PBE run on SrAl2TiO6 (strontium aluminum titanium oxide) (space group No. 123) (remark: doubtful: it includes the strain energy of another functional's geometry) finished: E_form = -2.54 eV atom⁻¹
PBE+D3(BJ) run on W3MoSe6Te2 (space group No. 6) finished: direction-averaged hole mass m_h (harmonic mean) = 1.014 m0
PET-OMat-S (machine-learned potential) run on Ba2FeVO6 (barium iron vanadium oxide) (space group No. 25), (100) biaxial strain, ε = -4.5% finished: volume = 12.7 Å^3/atom
rigid-ion Morse (force field) run on ZrGeO4 (space group P-4m2), at 3 GPa finished: volume = 10.6 Å^3/atom [measured: ZrGeO4 (I41/a) at ambient pressure: volume = 10.41 Å³/atom (diffraction)]
rSCAN run on intermetallic WNbIrPt (space group No. 25), lattice parameters set to WMoIrPt values finished: electronic density of states near the Fermi level (within about 0.2 eV) = 0.641 states/eV per atom, average Fermi velocity = 4.693 10⁵ m/s
PBEsol run on BaAl2HfO6 (barium aluminum hafnium oxide) (space group No. 121) finished: E_form = -3.05 eV atom⁻¹
rev-vdW-DF2 run on GeSiCSn (space group No. 156) finished: E_form = 0.49 eV atom⁻¹
HSE06@PBE run on HfSi7C8 (space group No. 156) finished: calculated lowest direct band-gap energy E_dir = 2.129 eV
WC run on intermetallic NiZn (space group No. 166), starting from the CuPt-type structure finished: E_form = -0.18 eV atom⁻¹
PBE run on rutile GeO2 (space group No. 136) (remark: without LO-TO splitting) finished: maximum zone-center phonon frequency (no LO-TO splitting) = 786 cm^-1 [measured: highest zone-centre phonon = 873 cm⁻¹ (rutile-type, 300 K, micro-Raman spectroscopy)]
LDA run on GeC3O8 (space group No. 5), +3% [100] uniaxial strain finished: direction-averaged hole mass m_h (harmonic mean) = 1.944 m0
PET-OMAD-S (machine-learned potential) run on AlWCAs (space group P3m1) finished: modulus of rigidity (Hill average) = 24.30 GPa, Young's modulus (Voigt–Reuss–Hill average) = 69.08 GPa, elastic modulus C11 = 200.0 GPa, elastic modulus C12 = 175.4 GPa, elastic modulus C13 = 99.04 GPa, elastic modulus C33 = 189.8 GPa